Computed values

[r²SCAN] Al3Ga2PAs4 [Imm2] (remark: without LO-TO splitting): highest optical phonon frequency at Γ = 426 1/cm
[r²SCAN] Rh5Pt [P4/mmm], cell parameters taken from Pd5Pt (remark: without LO-TO splitting): highest optical phonon frequency at Γ = 193 1/cm
[HSE] Er2PdAg [P4/mmm]: N(E) within ~0.2 eV of EF = 0.514 states/eV per atom, spin polarization near the Fermi level = -2.25 %, highest spin magnetic moment among all atomic sites = 3.059 Bohr magnetons
[GGA-PBEsol] NiAu2Zn [P4/mmm]: Debye temperature from elastic constants = 257.1 K
[GGA-PBEsol] NbMnRuIr [F-43m], +1% (111) biaxial strain (remark: without LO-TO splitting): highest optical phonon frequency at Γ = 232 1/cm
[r²SCAN] Sc3AuO6 [P-1]: average high-frequency dielectric constant = 5.337, zero-frequency electronic refractive index (directional average) = 2.310
[revPBE0+SOC] BeCuGaS3 [Cm]: calculated lowest direct band-gap energy E_dir = 3.311 eV
[HSE] cubic BAs [F-43m], -2% uniaxial strain along [001]: calculated bandgap energy = 1.47 eV; vs measured: unstrained BAs (F-43m): band gap 1.8 eV (approximate value)
[HSE06+D3(BJ)] In3GaSe2S2 [R3m], +1% (0001) biaxial strain: frequency of the lowest Γ-point optical mode (negative values denote imaginary frequencies) = 24.01 1/cm
[SevenNet-0 (machine-learned potential)] ZrMo2B2 [I4/mmm] (remark: doubtful: the cell is unstable against strain in DFT): C11 = 248.5 GPa, C12 = 259.1 GPa, C13 = 172.4 GPa, C33 = 383.0 GPa, C44 = 66.91 GPa
[GGA-PBEsol] NaLuPo2 [R-3m]: bulk modulus = 30 GPa
[PBE0] Rb2Ba2BiSb [P-4m2], cell parameters taken from K2Ba2BiSb: frequency of the lowest Γ-point optical mode (negative values denote imaginary frequencies) = 26.26 1/cm
[PET-OMat-S (machine-learned potential)] RbAgSe [P4/nmm]: VRH shear modulus G = 12.01 GPa, aggregate Young's modulus Y (VRH) = 30.73 GPa, C11 = 44.72 GPa, C12 = 11.54 GPa, C13 = 16.15 GPa, C33 = 32.71 GPa
[MACE-MPA-0 (machine-learned potential)] MgLa2SnO6 [R-3]: frequency of the lowest Γ-point optical mode (negative values denote imaginary frequencies) = -43.36 1/cm
[r²SCAN] BaMg2O3 [Immm], pressure: 12 GPa: a = 3.495 Å, b-axis length = 4.069 Å, unit-cell edge length c = 10.24 Å, calculated density = 5.335 g cm⁻³, mean NN distance = 2.090 Å, shortest bond length from Mg to its first coordination sphere = 1.958 Å
[GGA-PBEsol] LaIr2B2C [I4/mmm]: V/N = 12.9 Å³/atom
[MACE-MPA-0 (machine-learned potential)] IrCu3 [P-6m2] (remark: without LO-TO splitting): highest optical phonon frequency at Γ = 225 1/cm
[vdW-DF3-opt1] TiSi4C5 [I-4]: heat of formation = -0.19 eV atom⁻¹
[PET-OMat-S (machine-learned potential)] AgInSn [Amm2] (remark: doubtful: it relaxed to a cell whose proportions differ from the given one's by over 8%): frequency of the lowest Γ-point optical mode (negative values denote imaginary frequencies) = 41.82 1/cm
[PET-OMAD-S (machine-learned potential)] BaSrAu4Ag2Zn4 [C2/m], pressure: 1.5 GPa (remark: without LO-TO splitting): highest optical phonon frequency at Γ = 193 1/cm
[HSE06+BSE] M-yttrium orthotantalate [C2/c], uniaxially strained by +1% along [100]: ground-state direct-exciton binding energy = 0.858 eV, optical gap (lowest bright exciton) = 5.459 eV, BSE refractive index at 589 nm = 2.156
[HSE] MgZn3Se2Te2 [Pm] (remark: without LO-TO splitting): highest optical phonon frequency at Γ = 278 1/cm
[GGA-PBEsol] In4SSe5 [C2/m]: calculated bandgap energy = 0.00 eV
[GGA-PBEsol] CsRbNa2Se2 [P4mm]: Debye temperature from elastic constants = 174.4 K
[r²SCAN] InGa3TlSb5 [R3m]: heat of formation = -0.14 eV atom⁻¹
[HSE] TiTaGaC [P-3m1], +3% (0001) biaxial strain (remark: without LO-TO splitting): highest optical phonon frequency at Γ = 669 1/cm
[GGA-PBEsol] Zr3TiV2C6 [P3m1]: N(E) within ~0.4 eV of EF = 0.357 states/eV per atom, VRH shear modulus G = 172.7 GPa, aggregate Young's modulus Y (VRH) = 424.8 GPa, C11 = 478.4 GPa, C12 = 141.9 GPa, C13 = 162.0 GPa
[GGA-PBEsol] rock-salt PbSe [Fm-3m], at 6 GPa: V/N = 25.8 Å³/atom; vs measured: PbSe (Fm-3m) at ambient pressure: volume 28.67 Å³/atom (298 K, diffraction)
[PBEsol+SOC] TiCoGe [P-62m]: net magnetization = 0.11 μ_B/atom
[PBEsol+D3(BJ)] LiMgP [R-3m]: C33 = 107.4 GPa, C44 = 38.37 GPa, νH = 0.204, polycrystalline longitudinal sound velocity = 7.502 km s⁻¹, shear sound speed (polycrystalline) = 4.573 km s⁻¹, Debye temperature from elastic constants = 582.1 K
[GGA-PBEsol] Sr3Sc4O9 [R-3]: C13 = 66.73 GPa, C33 = 279.4 GPa, C44 = 49.50 GPa, νH = 0.292, polycrystalline longitudinal sound velocity = 7.067 km s⁻¹, shear sound speed (polycrystalline) = 3.831 km s⁻¹
[r²SCAN] Mn6InGaC2 [Fm-3m], +2% uniaxial strain along [001]: frequency of the lowest Γ-point optical mode (negative values denote imaginary frequencies) = 100.5 1/cm